First-principles data

Q: What does DFT-LDA give for Suzuki-type Li₆VCl₈?
A: The atomic volume is 16.3 Å3/atom.
Experiment gives it a volume of 18.18 Å³/atom (diffraction).

Task: estimate the optB88-vdW result for P substituting for S (PS) (site 2 of 3) in trigonal NbWS₃Se (P3m1, no. 156) (substitution level 1/12) (remark: doubtful).
Answer: density of states within about 0.4 eV of the Fermi energy 0.480 states/eV per atom

Task: estimate the GGA-PBEsol result for monoclinic TaMo₃N₄ (C2/m, no. 12).
Answer: a-axis length 12.37 angstrom, lattice parameter b 2.863 angstrom, cell length c 4.916 angstrom, ρ 10.90 g/cm3, ⟨dNN⟩ 2.164 angstrom and cell angle beta (conventional cell) 113.4 degrees

Q: What does PBE+D4 give for a neutral Ga vacancy defect (VGa) in rhombohedral ordered Ga₀.₅Al₁.₅O₃ (R3, no. 146) (40-atom host supercell)?
A: The total magnetization of the cell is 3 μ_B and the maximum site-projected spin moment is 0.552 μ_B.

Task: estimate the r²SCAN result for a freestanding sheet of CrCoS₂Br₂.
Answer: maximum site-projected spin moment 2.983 μ_B

Task: estimate the HSE06@PBE result for a sheet of Zr3HfSe8 (Pmm2) (2 layers).
Answer: calculated min. direct gap 1.690 eV

Task: estimate the PBE0@PBE result for a freestanding sheet of rhombohedral BiSbTe₃ (R3m, no. 160) (number of layers: 3) (remark: doubtful).
Answer: ionization potential (IP) 4.96 eV

Task: estimate the optB88-vdW result for a neutral Ni vacancy defect (VNi) (site 1 of 2) in cubic Ti₆Ni₇Ga₁₆ (Fm3̄m, no. 225) (29-site supercell, all Δμ = 0 relative to the elemental phases) (remark: doubtful: it includes the strain energy of another functional's geometry).
Answer: formation energy E_f 0.74 eV

Task: estimate the GGA-PBEsol result for orthorhombic LiMgF₃ (Cmcm, no. 63).
Answer: harmonic mean of the directional hole effective masses 2.143 mₑ and highest Γ-point phonon frequency of the simulation cell 525.9 1/cm

Q: What does PBE+D3(BJ) give for monoclinic VSnSe₄ (C2/m, no. 12)?
A: The atomic volume is 22.3 Å3/atom.

Q: What does r²SCAN give for calcite CaCO₃ (R3̄c, no. 167)?
A: The atomic volume is 12.3 Å3/atom.
As measured, CaCO3 (R-3c) has a volume of 12.27 Å³/atom (diffraction).

Q: What does TPSS give for a neutral Ge vacancy defect (VGe) (site 2 of 5) in rhombohedral ordered Sn₀.₁₂₅Ge₀.₆₂₅Si₀.₂₅ (R3m, no. 160) (32-site supercell, all Δμ = 0 relative to the elemental phases) (remark: doubtful: it includes the strain energy of another functional's geometry)?
A: The formation energy E_f is 2.30 eV.

Task: estimate the HSE06@PBE result for the (101̄0) surface of rhombohedral ordered Mg₀.₅Zn₀.₅O (R3̄m, no. 166) (3.5 Å slab).
Answer: calculated min. direct gap 3.093 eV
When Mg0.5Zn0.5O (alloy, P63mc) is measured, the band gap is 4.5 eV (film).

Task: estimate the GGA-PBE result for Hf substituting for Zr (next to 6 C) in Zr4C3N (R-3m) (6.25% Hf).
Answer: a-axis length 3.313 angstrom, cell length c 32.41 angstrom, doped-site bond distance d_avg, averaged over the 6 nearest neighbours 2.344 angstrom and relative change in volume per atom -0.258 %

Q: What does DFT-LDA give for the (100) surface of tetragonal GaAl₂P₃ (I4̄m2, no. 119) (5.8 Å slab)?
A: The calculated band-gap energy is 0.43 eV.

Task: estimate the r²SCAN result for orthorhombic La₂B₃C (Amm2, no. 38).
Answer: avg. NN distance (B) 1.485 angstrom